First-principles data

## tetragonal Ta6SeS [#99]
r2SCAN+D4 results
formation energy per atom: -0.47 eV/atom

## tetragonal AgAlSnSe4 (silver aluminum tin selenide) [#82]
r²SCAN results
G: 16 GPa
modulus of elasticity: 40 GPa

## orthorhombic Li3Ti3V5Co8Si8 [#25]
r2SCAN, under hydrostatic pressure results
bulk modulus from hydrostatic compression: 187 GPa

## hexagonal LaPt3Ga2 intermetallic [#191], neutral Pt monovacancy
r2SCAN with the RPA's correction results
platinum vacancy energy E_vac with the random-phase approximation (RPA) correction: 2.06 eV

## monoclinic AlRuO4 (aluminum ruthenium oxide) [#14]
HSE results
computed direct band gap: 1.84 eV
computed fundamental gap including spin–orbit effects: 1.76 eV

## rhombohedral Cu5SeS3 [#160]
r²SCAN results
magnetization M: 0.00 μ_B/atom

## cubic Zr3N4 (zirconium nitride) [#214]
r²SCAN results
mass per unit volume: 5.75 g cm⁻³
E_compound − E_competing phases: 91 meV/atom
crystal binding energy relative to isolated atoms: 6.89 eV/atom
experiment: Zr3N4 (phase not stated): density = 5.9 g/cm³

## hexagonal SrLa2Y5NiBi6S2 [#186]
r2SCAN+rVV10 results
G: 38 GPa
modulus of elasticity: 95 GPa

## tetragonal Ca15Rh(O2)16 [#139]
PBE0 results
mass per unit volume: 3.42 g cm⁻³
E_compound − E_competing phases: 188 meV/atom

## rhombohedral YBO3 [#167]
PBEsol ΔSCF, scaled to measurement results
estimated E_abs (Ce³⁺, lowest 4f→5d): 3.73 eV

## rhombohedral ScTiNb2C3N [#160]
r²SCAN results
computed VBM–CBM gap: 0.00 eV

## YAgHfSe4 [P4122], (110) surface, slab: large
the study of adsorption in HSE06 (starting from r2SCAN's structures) results
energy of adsorption of CO from the Heyd–Scuseria–Ernzerhof (HSE06) functional: -0.61 eV

## monoclinic Y7Cr8O24 (yttrium chromium oxide) [#6]
r²SCAN results
remark: the magnetic order is undecided
largest atomic magnetic moment: 2.11 μ_B
saturation magnetization: 0.00 T
energy of the lowest non-ferromagnetic order relative to the ferromagnetic state: -12 meV per magnetic atom

## tetragonal NbIn32Sn16Te15 (niobium indium tin telluride) [#81], (210) slab
r2SCAN+rVV10 results
remark: perhaps lowered by a distortion
γ_surf: 0.49 J/m²

## orthorhombic Nb5Ge3B [#62]
r²SCAN results
magnetization M: 0.00 μ_B/atom

## monoclinic Zn2As2O7 [#15]
r²SCAN results
hole self-trapping energy: 0.41 eV
self-trapped hole level depth: 2.09 eV

## Zr6Pd16Si7 [Fm-3m]
r²SCAN results
atomic volume: 15.5 A^3/atom

## Ba3Sr4IClF12 [P-6]
r²SCAN results
formation energy per atom: -3.94 eV/atom

## hexagonal Er5OsGe3 (erbium osmium germanide) [#193]
r²SCAN results
G: 40 GPa
modulus of elasticity: 102 GPa

## orthorhombic Ca2ZnAs2 (calcium zinc arsenide) [#36]
r2SCAN+rVV10 results
magnetization M: 0.00 μ_B/atom

## rhombohedral CuSnI3 (copper tin iodide) [#148]
HSE06+D3 results
computed VBM–CBM gap: 2.61 eV

## Rh3Sn2Bi [P6/mmm]
r²SCAN results
mass per unit volume: 10.50 g cm⁻³
E_compound − E_competing phases: 60 meV/atom
crystal binding energy relative to isolated atoms: 4.52 eV/atom
total density of states (TDOS) at E_F: 0.42 per eV per atom

## trigonal Ba5Sb4Te3 [#164]
r2SCAN+rVV10 results
magnetization M: 0.00 μ_B/atom

## HfTiMoO7 [P21/m]
r2SCAN+rVV10 results
atomic volume: 12.0 A^3/atom